As measured, unstrained InN (P63mc) has a volume of 15.39 Å³/atom (diffraction).
Q: What does AM05 give for hexagonal indium nitride (-1.5% strain applied along the [0001] axis)?
A: The atomic volume is 15 Å3/atom.

In experiments on NaOH (P21/m), the volume is 10.98 Å³/atom (diffraction).
Task: estimate the PBEsol result for NaOH (sodium hydroxide) (Pbcm).
Answer: atomic volume 10 Å3/atom

Measurements on MoO3 (Pnma) find a volume of 12.69 Å³/atom (diffraction).
Q: What does LDA give for MoO₃ (molybdenum trioxide) (Cmcm)?
A: The atomic volume is 12 Å3/atom.

Q: What does PBE give for AlZnScC₂ (P4̄m2)?
A: The atomic volume is 14 Å3/atom.

Q: What does r2SCAN give for NiCo₃Si₄ (R3)?
A: The atomic volume is 11 Å3/atom.

Task: estimate the r2SCAN result for NiFeP₂Br₂ (Pm) (remark: doubtful: it relaxed to a cell whose proportions differ from the given one's by over 8%).
Answer: atomic volume 18 Å3/atom

Task: estimate the r2SCAN result for ordered Mg₀.₂₅Zn₀.₇₅O (I4̄2m) (+1.5% (100) biaxial strain).
Answer: atomic volume 12 Å3/atom

Task: estimate the rev-vdW-DF2 result for Cr₂OTeCl₂ (Pmm2).
Answer: atomic volume 22 Å3/atom

Task: estimate the TPSS result for CuPt-type In₀.₅Ga₀.₅As.
Answer: atomic volume 26 Å3/atom

Measurements on unstrained SrRuO3 (Pnma) find a volume of 12.08 Å³/atom (diffraction).
Task: estimate the PBEsol result for SrRuO₃ (SRO) (I4/mcm) (-0.75% strain applied along the [100] axis).
Answer: atomic volume 12 Å3/atom

In the lab, Nb2O5 (C2/c) shows a volume of 11.91 Å³/atom (diffraction).
Task: estimate the CHGNet 0.3.0 (machine-learned potential) result for Nb₂O₅ (niobium pentoxide) (I4/mmm).
Answer: atomic volume 20 Å3/atom

Q: What does r2SCAN+rVV10 give for AlCo₂Mo (Fm3̄m) (remark: doubtful)?
A: The atomic volume is 12 Å3/atom.